* ZnCaO₂ (space group No. 115), +0.75% biaxial strain parallel to (001): MACE-MPA-0+D3(BJ) (machine-learned potential) (remark: without LO-TO splitting) highest Γ-point phonon frequency 475 cm⁻¹
* PtFeB (space group No. 8): MACE-MPA-0 (machine-learned potential) (remark: without LO-TO splitting) highest Γ-point phonon frequency 567 cm⁻¹
* CuTi (space group No. 156): EAM (force field) (remark: without LO-TO splitting) highest Γ-point phonon frequency 282 cm⁻¹
* BaPbZr2O6 (space group I-42m): MACE-MPA-0 (machine-learned potential) (remark: without LO-TO splitting) highest Γ-point phonon frequency 743 cm⁻¹
* MgZn2O3 (space group I-4m2), +2.4% biaxial strain in the (001) plane: SevenNet-l3i5 (machine-learned potential) (remark: without LO-TO splitting) highest Γ-point phonon frequency 541 cm⁻¹
* Pb₂SSe, sheet, -2% in-plane uniaxial strain perpendicular to the shortest lattice vector: PET-OMat-S (machine-learned potential) (remark: without LO-TO splitting) highest Γ-point phonon frequency 236 cm⁻¹
* MoWSe₄ (space group No. 187), +2% (0001) biaxial strain, out-of-plane dimension fixed: rev-vdW-DF2 (remark: without LO-TO splitting) highest Γ-point phonon frequency 336 cm⁻¹
* 4H-Ge, +2.25% (101̄0) biaxial strain, out-of-plane dimension fixed: PBEsol (remark: without LO-TO splitting) highest Γ-point phonon frequency 275 cm⁻¹; vs observed: unstrained Ge (diamond, Fd-3m): highest zone-centre phonon = 300.7 cm⁻¹ (single crystal, 298 K, Raman scattering)
* cubic BAs, [001]–[110] shear strain: +3.38%: PET-OMat-S (machine-learned potential) (remark: without LO-TO splitting) highest Γ-point phonon frequency 699 cm⁻¹; vs observed: unstrained BAs (zinc blende, F-43m): highest zone-centre phonon = 697.7 cm⁻¹ (single crystal, Raman spectroscopy)
* AlGa₂As₃ (space group No. 44), +1.6% biaxial strain parallel to (001): PBEsol (remark: without LO-TO splitting) highest Γ-point phonon frequency 346 cm⁻¹
* As2Te3, sheet, -1.5% uniaxial strain along a shortest lattice vector: PBEsol (remark: without LO-TO splitting) highest Γ-point phonon frequency 212 cm⁻¹
* Ta3PbS6 (space group P63/mcm): MACE-MPA-0 (machine-learned potential) (remark: without LO-TO splitting) highest Γ-point phonon frequency 358 cm⁻¹
* SrGe2 (space group P-3m1): PET-OMAD-S (machine-learned potential) (remark: without LO-TO splitting) highest Γ-point phonon frequency 222 cm⁻¹
* TiSiO₄ (space group No. 216): PBE (remark: without LO-TO splitting) highest Γ-point phonon frequency 1054 cm⁻¹
* AuNa₂P (space group No. 63), +1% [001] uniaxial strain: PET-MAD-S 1.6 (machine-learned potential) (remark: without LO-TO splitting) highest Γ-point phonon frequency 343 cm⁻¹
* CuAg₆Co₅ (space group No. 156): EAM (force field) (remark: without LO-TO splitting) highest Γ-point phonon frequency 275 cm⁻¹
* MoTiLi₂O₄ (space group No. 187): SevenNet-l3i5 (machine-learned potential) (remark: without LO-TO splitting) highest Γ-point phonon frequency 746 cm⁻¹
* Ga5AlN6 (space group Cm): PET-OMAD-S (machine-learned potential) (remark: without LO-TO splitting) highest Γ-point phonon frequency 713 cm⁻¹
* SrYbMg4Bi4 (space group C2/m): SevenNet-0 (machine-learned potential) (remark: without LO-TO splitting) highest Γ-point phonon frequency 218 cm⁻¹
* Al₃Ta (space group No. 65): r2SCAN (remark: without LO-TO splitting) highest Γ-point phonon frequency 361 cm⁻¹
* Ge₅Si (space group No. 156), +2% (0001) biaxial strain, out-of-plane dimension fixed: Tersoff (force field) (remark: without LO-TO splitting) highest Γ-point phonon frequency 410 cm⁻¹
* Zr₂HfPb₃O₉ (space group No. 123): SevenNet-l3i5 (machine-learned potential) (remark: without LO-TO splitting) highest Γ-point phonon frequency 718 cm⁻¹
* ZrHfSr₂O₆ (space group No. 87): MACE-MPA-0+D3(BJ) (machine-learned potential) (remark: without LO-TO splitting) highest Γ-point phonon frequency 793 cm⁻¹
* Fe2Co3Ni3 (space group P4mm): MACE-MPA-0 (machine-learned potential) (remark: without LO-TO splitting) highest Γ-point phonon frequency 247 cm⁻¹